We ran vdW-DF3-opt2 on a sheet of Pt3Se4Te2 in Cm (1 layer) (remark: doubtful: it includes the strain energy of another functional's geometry) and found that its energy of formation is -0.22 eV/atom.
We ran r2SCAN+rVV10 on GaInSe3 in #36 and found that its energy of formation is -0.69 eV/atom.
When Cu5Pd4 in #139 is calculated with SOGGA, the energy of formation is -0.07 eV/atom.
We ran SCAN+rVV10 on δ-lithium aluminate (remark: doubtful: it includes the strain energy of another functional's geometry) and found that its energy of formation is -3.08 eV/atom. In the lab, LiAlO2 (P41212) shows a formation enthalpy of -1190 kJ/mol (298 K, Kubaschewski's thermochemical tables).
When a sheet of Ta5S8 in C2/m (1 layer) is calculated with r2SCAN+D3(BJ), the energy of formation is -1.23 eV/atom.
When hexagonal C40 titanium disilicide is calculated with vdW-DF-cx (remark: doubtful: it includes the strain energy of another functional's geometry), the energy of formation is -0.63 eV/atom. As measured, TiSi2 (Fddd) has a formation enthalpy of -170 kJ/mol (give or take 0.029, by high-temperature calorimetry).
We ran r²SCAN on La7YHf6 in Amm2 and found that its energy of formation is 0.17 eV/atom.
When Sn2Ag3Au4 in #12 is calculated with MACE-MPA-0 (machine-learned potential), the energy of formation is -0.07 eV/atom.
We ran r2SCAN+SOC on BiAgSrBa in #216 (remark: doubtful: it includes the strain energy of another functional's geometry) and found that its energy of formation is -0.74 eV/atom.
When Ti5Mo in P-1 is calculated with LDA (remark: doubtful: it includes the strain energy of another functional's geometry), the energy of formation is -0.02 eV/atom.
When Sb4As2Se2S in #12 is calculated with PBEsol, the energy of formation is -0.09 eV/atom.
When Si7C4Ge3 in #146 is calculated with PBEsol, the energy of formation is 0.13 eV/atom.
We ran optB86b-vdW on Zr5HfO6 in #189 (remark: doubtful: it includes the strain energy of another functional's geometry) and found that its energy of formation is -2.91 eV/atom.
When La3NTe3 in #12 is calculated with r2SCAN+D3(BJ)-ATM, the energy of formation is -1.89 eV/atom.
We ran r2SCAN+D3(BJ)-ATM on InCuSrSe3 in #11 and found that its energy of formation is -1.12 eV/atom.
When Sr6Te4SSe in #12 is calculated with r²SCAN, the energy of formation is -2.13 eV/atom.